DFT results

Q: What does HSE06+D3 give for CCl3F3Si [C2/m, monoclinic] (under 3 GPa)?
A: The atomic volume is 17.7 Å^3/atom.
In experiments on CCl3F3Si (C2/m) at ambient pressure, the volume is 21.24 Å³/atom (diffraction).

Q: What does r2SCAN give for MgZrNi4 intermetallic [F-43m, cubic]?
A: The formation energy per atom is -0.38 eV atom⁻¹.

Task: estimate the PBEsol result for Y3Pt2AuIn3 intermetallic [P-62m, hexagonal].
Answer: lowest optical phonon frequency at Γ (imaginary shown as negative) 74.00 cm-1

Task: estimate the PBEsol result for Nb2NiAl3 intermetallic [P6_3/mmc, hexagonal] ((10-10) biaxial strain, ε = -2.4%).
Answer: average DOS within approximately ±0.4 eV of the Fermi level 0.438 states/eV per atom, strain energy per atom 21.40 meV per atom and mean biaxial stress (tension positive) -9.945 GPa

Q: What does HSE03 give for LiHg2InSe2S2 [P-4, tetragonal] (+2% equibiaxial strain in (001), other strain components zero)?
A: The calculated lowest direct band-gap energy E_dir is 1.275 eV.

Task: estimate the HSE06 result for In3N2P [Cmc2_1, orthorhombic].
Answer: formation energy per atom -0.02 eV atom⁻¹

Task: estimate the GLLB-SC result for InGa5P2As4 [Pm, monoclinic] ((001) biaxial strain, ε = +1.2%).
Answer: calculated VBM–CBM gap 0.91 eV

Q: What does SevenNet-l3i5 (machine-learned potential) give for scandium rhodium copper germanide (Sc3RhCu2Ge3) [Amm2, orthorhombic]?
A: The formation energy per atom is -0.76 eV atom⁻¹.

Task: estimate the PET-OMAD-S (machine-learned potential) result for ordered Sn3.5Si2.5Pb [R3m, rhombohedral] (remark: without LO-TO splitting).
Answer: highest phonon wavenumber at q = 0 (without LO–TO splitting) 427 cm-1

Task: estimate the PBEsol+SOC result for CaMnAlIn2 intermetallic [P4/mmm, tetragonal] (remark: not the ground state; doubtful).
Answer: average DOS within approximately ±0.2 eV of the Fermi level 0.384 states/eV per atom

Task: estimate the r2SCAN result for SbPTe2S4 [P1, triclinic] (in the AsPTe2S4 lattice).
Answer: directionally averaged hole effective mass (harmonic mean) 0.620 m_0

Task: estimate the PBEsol result for BaIn2O4 [P21/m] (+1.6% biaxial strain in the (100) plane).
Answer: strain energy per atom 4.250 meV per atom and mean biaxial stress (tension positive) 2.843 GPa

Task: estimate the PET-OMAD-S (machine-learned potential) result for Au2HgSiSeTe3 [P1] (remark: without LO-TO splitting).
Answer: highest phonon wavenumber at q = 0 (without LO–TO splitting) 392 cm-1

Q: What does GW (G₀W₀@r2SCAN) give for Cd3Mg3SSe5 [Cm]?
A: The calculated VBM–CBM gap is 2.80 eV.

Q: What does PBEsol give for Sr3In3Ge2TaO14 [P321, trigonal]?
A: The atomic volume is 14.7 Å^3/atom.

Task: estimate the PBEsol result for Zr4InGaC2 [R-3m] (remark: without LO-TO splitting).
Answer: highest phonon wavenumber at q = 0 (without LO–TO splitting) 578 cm-1

Q: What does HSE03 give for Zr3W2 intermetallic [I4/mmm, tetragonal] (-1.6% axial strain in the [001] direction)?
A: The atomic volume is 19.8 Å^3/atom.

Task: estimate the LDA result for Na2TlPS4 [I-42m, tetragonal].
Answer: atomic volume 22.9 Å^3/atom

Task: estimate the rigid-ion Morse (force field) result for barium tin oxide (BaSn2O5) [C2/m, monoclinic].
Answer: polycrystalline shear modulus in the Voigt-Reuss-Hill approximation 54.06 GPa, VRH Young's modulus 135.4 GPa, Poisson's ratio (Voigt–Reuss–Hill average) 0.252, polycrystalline longitudinal elastic wave velocity vl 5.050 km s⁻¹, polycrystalline shear wave velocity 2.906 km s⁻¹ and ΘD (elastic) 391.8 K

Q: What does CAM-B3LYP give for Hf2Pt2GaBi intermetallic [P-4m2, tetragonal]?
A: The calculated VBM–CBM gap is 3.24 eV.

Q: What does HSE06+D3 give for CTe2 (carbon ditelluride) [Pbcn, orthorhombic]?
A: The calculated lowest direct band-gap energy E_dir is 1.596 eV and the directionally averaged hole effective mass (harmonic mean) is 0.491 m_0.

Q: What does r2SCAN give for Sr2CdSeO6 [Fm-3m, cubic]?
A: The CBM effective mass is 0.24 m_0.

Task: estimate the PBEsol result for Sc4IrNi2Zn [R-3m] (-1.5% uniaxial strain along [1-100], other dimensions held).
Answer: average DOS within approximately ±0.2 eV of the Fermi level 0.614 states/eV per atom, strain energy per atom 2.437 meV per atom and σ_uniaxial (tensile > 0) -3.050 GPa

Q: What does PET-OMat-S (machine-learned potential) give for W3Pt2Ni [P4/mmm] (remark: without LO-TO splitting)?
A: The highest phonon wavenumber at q = 0 (without LO–TO splitting) is 203 cm-1.